Calculated properties

* Au3Cu5 (Cmmm), at 9 GPa: BEEF-vdW density of states within about 0.2 eV of the Fermi level 0.293 states/eV per atom
* TiTaCr4 (No. 216), +2% biaxial (110) strain at constant perpendicular cell length: DFT-HSE06 density of states within about 0.2 eV of the Fermi level 0.409 states/eV per atom, energy relative to the unstrained cell 17.71 meV/atom, mean in-plane stress, positive in tension 10.26 GPa
* W2RuNi (No. 139): DFT-r2SCAN density of states within about 0.2 eV of the Fermi level 0.441 states/eV per atom, mean Fermi velocity 6.679 10⁵ m/s, Drude plasma energy (mean over directions) 6.378 eV, Drude plasma energy (in the basal plane) 6.689 eV, Drude plasma energy (along c) 5.705 eV, resistivity times mean free path, ρλ (mean over directions) 8.959 10⁻¹⁶ Ω m²
* HfPdAgGa (No. 216): DFT (LDA) density of states within about 0.2 eV of the Fermi level 0.374 states/eV per atom, mean Fermi velocity 5.546 10⁵ m/s
* PdCu2 (No. 227): MS2 density of states within about 0.2 eV of the Fermi level 0.337 states/eV per atom
* W2Ru (No. 65): DFT-r2SCAN density of states within about 0.2 eV of the Fermi level 0.766 states/eV per atom
* Ca3Cd2As4 (No. 12), lattice fixed to that of Ca3Cd2P4: DFT (LDA) density of states within about 0.2 eV of the Fermi level 0.141 states/eV per atom
* Ti4GaSi (I422): MS2 density of states within about 0.2 eV of the Fermi level 0.781 states/eV per atom
* Pt5In (No. 189): DFT-HSE06 density of states within about 0.2 eV of the Fermi level 0.815 states/eV per atom
* SrCo2In2 (No. 139), lattice fixed to that of SrIr2In2: r2SCAN+SOC density of states within about 0.2 eV of the Fermi level 0.866 states/eV per atom, largest spin moment on one atom 1.807 μB, largest orbital moment on one atom, in size 0.117 μB
* ZrTiOSe (No. 187): DFT (LDA) density of states within about 0.2 eV of the Fermi level 0.677 states/eV per atom
* ZrVGe (No. 139): r2SCAN+SOC density of states within about 0.2 eV of the Fermi level 0.503 states/eV per atom
* L21 MnRh2Ti, lattice fixed to that of MnRh2Ga: optB86b-vdW density of states within about 0.2 eV of the Fermi level 0.361 states/eV per atom, spin polarisation near the Fermi level -19.14 %, largest spin moment on one atom 3.627 μB
* Zr6PdSb (No. 200): rSCAN density of states within about 0.2 eV of the Fermi level 0.819 states/eV per atom
* SrNi2Si2 (No. 139), ε_biax = -3.6% in the (001) plane: DFT-HSE06 density of states within about 0.2 eV of the Fermi level 0.438 states/eV per atom, energy relative to the unstrained cell 21.66 meV/atom, mean in-plane stress, positive in tension -4.589 GPa
* Ti2PtAl3 (R-3m): r2SCAN-L (remark: doubtful: a missing or small moment may come from starting with too little spin, or none) density of states within about 0.2 eV of the Fermi level 0.945 states/eV per atom
* MgY3N (No. 47): HSE12s density of states within about 0.2 eV of the Fermi level 0.609 states/eV per atom
* CaMn2Sb2 (P21/m), on the lattice of CaMn2Bi2: DFT-r2SCAN density of states within about 0.2 eV of the Fermi level 0.356 states/eV per atom, spin polarisation near the Fermi level 41.42 %, largest spin moment on one atom 4.381 μB; vs measured: unstrained CaMn2Sb2 (trigonal CaAl2Si2-type, P-3m1): ordered moment = 2.8 μB (for Mn, neutron diffraction)
* LiRu2Si (No. 225): DFT-HSE06 density of states within about 0.2 eV of the Fermi level 0.787 states/eV per atom, mean Fermi velocity 6.283 10⁵ m/s
* W4CuAl3 (No. 156): DFT-PBEsol density of states within about 0.2 eV of the Fermi level 0.604 states/eV per atom
* Pt6AuAs (No. 225), lattice fixed to that of Pt6AuSb: AM05 density of states within about 0.2 eV of the Fermi level 1.017 states/eV per atom
* TiLi2 (No. 191): DFT (LDA) density of states within about 0.2 eV of the Fermi level 0.852 states/eV per atom, mean Fermi velocity 3.424 10⁵ m/s
* Sr2AgZn (No. 38): MN15-L density of states within about 0.2 eV of the Fermi level 0.730 states/eV per atom, mean Fermi velocity 3.918 10⁵ m/s
* Ca2YS3 (No. 164): TPSS density of states within about 0.2 eV of the Fermi level 0.221 states/eV per atom
* CaAg2Ga (No. 166): DFT (LDA) density of states within about 0.2 eV of the Fermi level 0.373 states/eV per atom, mean Fermi velocity 8.444 10⁵ m/s
* CrFeSe2 (No. 115): DFT (LDA) (remark: not the ground state) density of states within about 0.2 eV of the Fermi level 0.566 states/eV per atom, mean Fermi velocity 2.606 10⁵ m/s, spin polarisation near the Fermi level -8.82 %, largest spin moment on one atom 1.705 μB
* CdAu2Sn (No. 6): HSE12 density of states within about 0.2 eV of the Fermi level 0.276 states/eV per atom, mean Fermi velocity 10.57 10⁵ m/s
* Ti3InAl2 (P4/mmm): DFT-HSE06 density of states within about 0.2 eV of the Fermi level 0.529 states/eV per atom
* La3FeBi (No. 160), +2% biaxial (0001) strain at constant perpendicular cell length: vdW-DF3-opt1 density of states within about 0.2 eV of the Fermi level 0.884 states/eV per atom, energy relative to the unstrained cell 8.568 meV/atom, mean in-plane stress, positive in tension 2.423 GPa
* TiZr5C3 (No. 146): DFT (LDA) density of states within about 0.2 eV of the Fermi level 0.764 states/eV per atom
* Cu2SnTe3 (Imm2), +3% biaxial strain in the (010) plane, other dimensions held: DFT (LDA) density of states within about 0.2 eV of the Fermi level 0.186 states/eV per atom, energy relative to the unstrained cell 19.53 meV/atom, mean in-plane stress, positive in tension 3.453 GPa
* IrCoCuAl (No. 216): SOGGA11 density of states within about 0.2 eV of the Fermi level 1.145 states/eV per atom, mean Fermi velocity 2.460 10⁵ m/s, spin polarisation near the Fermi level -65.88 %, shear modulus (Hill average) 67.77 GPa, Young's modulus (Hill average) 181.3 GPa, elastic constant C11 223.8 GPa